Compound  Space group  Case  Theory  Remark  Result  expt.
Na2ZnSn  Cmcm  (110) surface  DFT-r2SCAN  -  surface energy σ 0.4 J/m²  -
half-Heusler LiInGe  -  (111) surface plane  DFT-r2SCAN  -  surface energy σ 0.7 J/m²  -
Ba₅Ti₄Ge(BO₃)₁₀  R3̄  -  r2SCAN+rVV10  -  D_calc 4.33 g/cm^3; energy above the lowest-energy combination of other phases 17 meV per atom; energy of cohesion 6.66 eV atom⁻¹  -
MnRuO₃(SO₄)  P3̄  -  r2SCAN+U+rVV10  -  cell volume per atom 11 A^3/atom  -
Ga₅Ge₂Bi  R3̄m  -  DFT-r2SCAN  -  net spin moment 0.0 μB/atom  -
AgPt₂S₃  P3̄m1  -  DFT-r2SCAN  -  calculated min. direct gap 0.64 eV  -
Mg₄NiMn₃O₈  R3̄m  -  r2SCAN+U  -  maximum local magnetic moment 4.23 μ_B; J_s 0.00 T; energy of the lowest non-ferromagnetic order relative to the ferromagnetic state -21 meV per magnetic atom  -
TiCoNi₂Sb₄  P2/m  -  r2SCAN+rVV10  -  maximum local magnetic moment 1.05 μ_B; J_s 0.00 T; abs(P(E_F)) 0.00 %; energy of the lowest non-ferromagnetic order relative to the ferromagnetic state -22 meV per magnetic atom  -
CoFe₃N₄  P4̄3m  (331) surface plane  DFT-r2SCAN  -  surface energy σ 1.6 J/m²  -
BaMgSbBr  P4/nmm  -  DFT-r2SCAN  -  bulk modulus 31 GPa  -
BiSeO₂  Pc  -  r2SCAN+rVV10  -  enthalpy of formation -1.1 eV atom⁻¹  -
NbMnGe  P6̄2m  double counting: fixed, bands: pbesol, kelvin: 600  PBEsol+DMFT at 600 K with a fixed double counting, paramagnetic  -  gap in the paramagnetic DMFT spectral function 0.0 eV; DMFT mass enhancement 1/Z 3.19; Sommerfeld constant per formula unit calculated within DMFT 24.6 mJ/(mol K²); largest persistent on-site moment along one axis in the paramagnetic DMFT solution 1.53 μ_B; largest instantaneous local magnetic moment along one axis from DMFT 2.45 μ_B  -
NaLa₂Cu₃O₆  P4/mmm  -  DFT-HSE06  -  net spin moment 0.0 μB/atom  -
magnesium scandium sulfide thiospinel  -  -  DFT-r2SCAN  -  cell volume per atom 22 A^3/atom  volume 21.43 Å³/atom (diffraction)
CuAuSe  Pnma  -  DFT-r2SCAN  -  D_calc 9.35 g/cm^3; energy above the lowest-energy combination of other phases -7 meV per atom; energy of cohesion 3.42 eV atom⁻¹  -
Pt3AlO2  P-3m1  -  DFT-r2SCAN  -  bulk modulus 241 GPa  -
CsInCl₃  Fm3̄m  (110) surface plane  DFT-r2SCAN  -  surface energy σ 0.1 J/m²  -
MgNiMnO4  C2/c  -  r2SCAN+U  -  calculated E_g 2.5 eV  -
Ti₃Mn₄Al  P4/mmm  double counting: fixed, bands: r2scan, kelvin: 600  r2SCAN+DMFT at 600 K with a fixed double counting, paramagnetic  -  gap in the paramagnetic DMFT spectral function 0.0 eV; largest persistent on-site moment along one axis in the paramagnetic DMFT solution 1.00 μ_B; largest instantaneous local magnetic moment along one axis from DMFT 2.14 μ_B  -
TcNiSi₂  P2₁  -  DFT-r2SCAN  -  enthalpy of formation -0.5 eV atom⁻¹  -
cadmium gallate spinel  -  -  r2SCANh  -  calculated min. direct gap 3.35 eV; D_calc 6.63 g/cm^3; energy above the lowest-energy combination of other phases -13 meV per atom  band gap 3.5 eV (powder, diffuse reflectance), density 6.62 g/cm³ (spinel, X-ray density)
LaIrO3  Pnma  -  DFT-HSE06  -  calculated min. direct gap 2.34 eV; D_calc 10.01 g/cm^3; energy above the lowest-energy combination of other phases 27 meV per atom  -
Ti₂MnNiSi₂  Pmn2₁  (021) surface plane  r2SCAN+rVV10  -  surface energy σ 2.6 J/m²  -
MnIr₂B  P6̄m2  -  DFT-r2SCAN  -  cell volume per atom 12 A^3/atom  -
PrTb2ScFe8Si4C4  C2/c  -  DFT-r2SCAN  -  enthalpy of formation -0.4 eV atom⁻¹  -
CoScVS₄  P3  -  r2SCAN+rVV10  the magnetic order is undecided  net spin moment 0.3 μB/atom  -
Cu4MgO3  Pmm2  -  DFT-r2SCAN  -  D_calc 6.36 g/cm^3; energy above the lowest-energy combination of other phases 51 meV per atom; energy of cohesion 4.30 eV atom⁻¹; Fermi-level density of states 0.11 per eV per atom  -
MgAl2SiO6  P2/c  -  DFT-r2SCAN  -  net spin moment 0.0 μB/atom  -
B₈O₃S₆  C2  (001) surface plane  r2SCAN+rVV10  -  surface energy σ 0.1 J/m²  -
PdIn₂Se₄  P2₁/c  -  r2SCAN+rVV10  -  net spin moment 0.0 μB/atom  -
Pd₂CoSi  Pnma  -  DFT-r2SCAN  -  enthalpy of formation -0.3 eV atom⁻¹  -
SrCrSnAs₂  C2/m  -  DFT-r2SCAN  -  D_calc 5.33 g/cm^3; energy above the lowest-energy combination of other phases 63 meV per atom; energy of cohesion 3.49 eV atom⁻¹; Fermi-level density of states 0.27 per eV per atom  -